Calculations on Al$_2$BaS$_4$ (I422) with HSE yield a calculated smallest valence-to-conduction band gap at the same k-point of 4.932 eV. In the lab, Al2BaS4 (cubic, Pa-3) shows a band gap of 4.1 eV.
With r2SCAN+rVV10, we obtain for tetragonal PbO (ε_[001] = +3%, uniaxial) a calculated smallest valence-to-conduction band gap at the same k-point of 2.637 eV. As measured, unstrained PbO (P4/nmm) has a smallest direct gap of 2.84 eV (300 K, optical absorption).
Calculations on HfCs$_2$F$_6$ (P$\bar{3}$m1) (using the Fr$_2$HfF$_6$ cell parameters) with HSE yield a calculated smallest valence-to-conduction band gap at the same k-point of 9.331 eV.
With HSE, we obtain for Cs2Rb2NaAg3S4 (Fmm2) (on the lattice of Cs2Rb2K3NaS4) a calculated smallest valence-to-conduction band gap at the same k-point of 1.792 eV.
Calculations on B3AlP2Sb2 (P3m1) with HSE yield a calculated smallest valence-to-conduction band gap at the same k-point of 0.975 eV, a hole conductivity effective mass (directional harmonic mean) of 0.305 m₀, a G$_H$ of 85.45 GPa, a VRH-averaged elastic modulus E of 204.1 GPa, a stiffness matrix element C11 of 233.0 GPa and a stiffness matrix element C12 of 52.54 GPa.
With r2SCAN+D4, we obtain for Te4As3PI4 (P3m1) (+0.8% uniaxial strain along [1-100]) a calculated smallest valence-to-conduction band gap at the same k-point of 1.152 eV.
Calculations on Li7TaO6 (R3) (+2.4% uniaxial strain along [0001]) with QSGW yield a calculated smallest valence-to-conduction band gap at the same k-point of 8.373 eV.
Calculations on InNbO3 (P4mm) with HSE yield a calculated smallest valence-to-conduction band gap at the same k-point of 2.629 eV.
With evGW@r2SCAN, we obtain for AlLaPAs (Cm) a calculated smallest valence-to-conduction band gap at the same k-point of 0.867 eV.
Calculations on ordered AlSBr$_{0.5}$I$_{0.5}$ (Pmm2) with DSH+SOC yield a calculated smallest valence-to-conduction band gap at the same k-point of 3.290 eV.
With GW (G₀W₀@HSE06), we obtain for ordered Zn$_{1.5}$Cd$_{0.5}$OS (C2) a calculated smallest valence-to-conduction band gap at the same k-point of 2.596 eV.
With LDA, we obtain for AuLaSe$_2$ (C2/m) (biaxial ε$_∥$ = -2%, (001) plane) a calculated smallest valence-to-conduction band gap at the same k-point of 0.887 eV.